{"compound": "InScO3", "space_group": "P63/mmc, #194", "method": "GGA-PBEsol", "a-axis length [Å]": 3.422, "lattice constant c [Å]": 12.50}
{"compound": "IrO2", "space_group": "P42/mnm, #136", "system": "Fe substitutional on Ir, 1 in 8", "method": "r²SCAN", "a-axis length [Å]": 4.493, "lattice constant c [Å]": 3.145, "mean dopant–neighbour distance over the 6 closest atoms [Å]": 1.988, "ΔV_atom/V_atom [%]": -0.270}
{"compound": "IrRhO4", "space_group": "Cmmm, #65", "method": "GGA-PBEsol", "a-axis length [Å]": 6.297, "b-axis length [Å]": 6.351, "lattice constant c [Å]": 3.117}
{"compound": "GaBN2", "space_group": "P3m1", "method": "r²SCAN", "a-axis length [Å]": 2.887, "lattice constant c [Å]": 4.786}
{"compound": "HfSiC2", "space_group": "P3m1, #156", "method": "LDA", "a-axis length [Å]": 3.334, "lattice constant c [Å]": 5.284, "crystal density [g/cm³]": 7.527, "average nearest-neighbor distance ⟨dNN⟩ [Å]": 1.934, "mean Si–neighbor distance (4 nearest neighbors) [Å]": 1.952}
{"compound": "In7As6Sb", "space_group": "R3m, #160", "system": "Hg substitutional on In (site 1 of 7), 14.3% Hg", "method": "GGA-PBEsol", "remark": "doubtful: the k-mesh, or the interpolation on it, may be too coarse", "a-axis length [Å]": 4.334, "lattice constant c [Å]": 74.96, "mean dopant–neighbour distance over the 4 closest atoms [Å]": 2.642, "ΔV_atom/V_atom [%]": -0.190}
{"compound": "Al2Ga3P2As3", "space_group": "Imm2, #44", "method": "GGA-PBE", "a-axis length [Å]": 3.994, "b-axis length [Å]": 19.95, "lattice constant c [Å]": 5.642, "crystal density [g/cm³]": 4.061, "average nearest-neighbor distance ⟨dNN⟩ [Å]": 2.416, "shortest interatomic distance d_min [Å]": 2.384}
{"compound": "ferroelectric NbLiO3", "space_group": "R3c, #161", "system": "Cd substitutional on Li, 25% Cd", "method": "GGA-PBE", "a-axis length [Å]": 5.317, "lattice constant c [Å]": 13.98, "mean dopant–neighbour distance over the 6 closest atoms [Å]": 2.397, "ΔV_atom/V_atom [%]": 4.954}
{"compound": "MoW2S6", "space_group": "Cm, #8", "method": "rVV10", "a-axis length [Å]": 16.72, "b-axis length [Å]": 3.217, "lattice constant c [Å]": 6.474, "crystal density [g/cm³]": 6.529, "average nearest-neighbor distance ⟨dNN⟩ [Å]": 2.436, "cell angle beta (conventional cell) [deg]": 106.7}
{"compound": "HfZrSi2O8", "space_group": "I-4", "method": "GGA-PBE", "a-axis length [Å]": 4.757, "lattice constant c [Å]": 10.58}
{"compound": "Ru3Pt", "space_group": "P-6m2", "system": "Ag substituting for Ru (site 3 of 4), under -1% of biaxial strain in the (0001) plane, 4.17% Ag", "method": "GGA-PBEsol", "a-axis length [Å]": 2.680, "lattice constant c [Å]": 17.53, "mean dopant–neighbour distance over the 12 closest atoms [Å]": 2.686, "ΔV_atom/V_atom [%]": 0.364}
{"compound": "MoV3Ti4N4", "space_group": "Pmm2, #25", "system": "S substitutional on N (site 2 of 4), 12.5% S", "method": "GGA-PBEsol", "a-axis length [Å]": 3.993, "b-axis length [Å]": 4.251, "lattice constant c [Å]": 8.636, "mean dopant–neighbour distance over the 6 closest atoms [Å]": 2.201, "ΔV_atom/V_atom [%]": 4.460}
{"compound": "MoNa2O4", "space_group": "I41/amd, #141", "system": "W substitutional on Mo, 1 in 4", "method": "r²SCAN", "a-axis length [Å]": 6.406, "lattice constant c [Å]": 9.065, "ΔV_atom/V_atom [%]": 0.263}
{"compound": "CdMgCu2Be8", "space_group": "P-4m2, #115", "system": "Au substitutional on Cu, 1 in 8", "method": "GGA-PBE", "a-axis length [Å]": 4.459, "lattice constant c [Å]": 6.327, "mean dopant–neighbour distance over the 16 closest atoms [Å]": 2.679, "ΔV_atom/V_atom [%]": 1.163}
{"compound": "Sc2InN3", "space_group": "C2/m", "method": "GGA-PBEsol", "a-axis length [Å]": 10.16, "b-axis length [Å]": 4.526, "lattice constant c [Å]": 6.414, "crystal density [g/cm³]": 5.873, "average nearest-neighbor distance ⟨dNN⟩ [Å]": 2.232, "cell angle beta (conventional cell) [deg]": 108.9}
{"compound": "TaW2Si6", "space_group": "Fmmm", "method": "GGA-PBE", "a-axis length [Å]": 4.599, "b-axis length [Å]": 7.976, "lattice constant c [Å]": 13.79, "crystal density [g/cm³]": 9.414, "average nearest-neighbor distance ⟨dNN⟩ [Å]": 2.639, "shortest interatomic distance d_min [Å]": 2.632}
{"compound": "Pb5S2Se3", "space_group": "C2/m, #12", "system": "Cl substitutional on Se (site 2 of 2), 16.7% Cl", "method": "GGA-PBE", "a-axis length [Å]": 14.51, "b-axis length [Å]": 4.315, "lattice constant c [Å]": 10.68, "mean dopant–neighbour distance over the 6 closest atoms [Å]": 3.189, "ΔV_atom/V_atom [%]": 0.582}
{"compound": "Al10MoW", "space_group": "P312, #149", "method": "GGA-PBE", "a-axis length [Å]": 4.916, "lattice constant c [Å]": 8.886}
{"compound": "AlVO4", "space_group": "P63mc", "system": "Pb substituting for Al, 1 in 6", "method": "GGA-PBE", "a-axis length [Å]": 5.699, "lattice constant c [Å]": 9.508, "mean dopant–neighbour distance over the 4 closest atoms [Å]": 2.198, "ΔV_atom/V_atom [%]": 3.770}
{"compound": "NbPbO3", "space_group": "Pm-3m, #221", "system": "Al substitutional on Pb, 1 in 8", "method": "r²SCAN", "a-axis length [Å]": 4.051, "mean dopant–neighbour distance over the 12 closest atoms [Å]": 2.906, "ΔV_atom/V_atom [%]": -0.481}
{"compound": "Sc3Al2N5", "space_group": "R-3m", "method": "GGA-PBE", "a-axis length [Å]": 3.078, "lattice constant c [Å]": 37.62}
{"compound": "VWS4", "space_group": "P-6m2, #187", "system": "P substitutional on S (next to 3 W), 1 in 16", "method": "PBE+D3(BJ)", "a-axis length [Å]": 3.156, "lattice constant c [Å]": 11.67, "mean dopant–neighbour distance over the 3 closest atoms [Å]": 2.422, "ΔV_atom/V_atom [%]": -0.878}
{"compound": "Au2P3", "space_group": "C2/m", "expt.": "a = 5.863, b = 14.439, c = 4.674 Å (X-ray diffraction, on the paper's own axes)", "method": "r²SCAN", "a-axis length [Å]": 5.888, "b-axis length [Å]": 14.44, "lattice constant c [Å]": 4.731}
{"compound": "Sn2GeSiO8", "space_group": "Cmmm, #65", "system": "In substitutional on Ge, 1 in 4", "method": "r²SCAN", "a-axis length [Å]": 6.415, "b-axis length [Å]": 6.493, "lattice constant c [Å]": 6.064, "mean dopant–neighbour distance over the 6 closest atoms [Å]": 2.126, "ΔV_atom/V_atom [%]": 2.290}